Within ωB97X, MgGeO<sub>3</sub> ilmenite (+3% biaxial strain parallel to (10-10)) is found to have a calculated smallest direct gap of 10.73 eV. In the lab, unstrained MgGeO3 (Pbca) shows an optical gap of 5.68 eV (polycrystal, 295 K, diffuse reflectance).